Simulation summary

[optB88-vdW] face-centered cubic Ag: effective isotropic shear modulus μ = 27.1 GPa, polycrystalline elastic modulus E = 74.3 GPa, aggregate Poisson's ratio = 0.373, elastic stiffness c11 = 117 GPa, elastic stiffness c12 = 87.5 GPa, elastic stiffness c13 = 87.5 GPa [experiment: shear modulus = 30.3 GPa (293 K, isotropic aggregate), Young's modulus = 83 GPa (polycrystal, annealed, commercial purity), Poisson's ratio = 0.36 (polycrystal, 298 K), C11 = 124 GPa (single crystal, 300 K), C12 = 89.4 GPa (single crystal)]
[rVV10] hexagonal CdS: effective isotropic shear modulus μ = 15.0 GPa, polycrystalline elastic modulus E = 41.4 GPa, aggregate Poisson's ratio = 0.375, elastic stiffness c11 = 76.2 GPa, elastic stiffness c12 = 47.6 GPa, elastic stiffness c13 = 40.7 GPa [experiment: shear modulus = 15 GPa, Young's modulus = 42 GPa (hexagonal, 293 K, polycrystal average from single-crystal data), Poisson's ratio = 0.38 (hexagonal, polycrystal, 293 K), C11 = 84.31 GPa (B4 (α-ZnS type), 300 K), C12 = 54 GPa, C13 = 46.2 GPa (single crystal, 298 K)]
[r2SCAN0] scheelite-type BaMoO4 [I41/a]: effective isotropic shear modulus μ = 27.2 GPa, polycrystalline elastic modulus E = 71.8 GPa, aggregate Poisson's ratio = 0.318, elastic stiffness c11 = 102 GPa, elastic stiffness c12 = 58.1 GPa, elastic stiffness c13 = 46.1 GPa
[AM05] MgCu2-type CeAl2: effective isotropic shear modulus μ = 52.9 GPa, polycrystalline elastic modulus E = 130 GPa, aggregate Poisson's ratio = 0.223, elastic stiffness c11 = 173 GPa, elastic stiffness c12 = 30.5 GPa, elastic stiffness c13 = 30.5 GPa [experiment: Poisson's ratio = 0.168]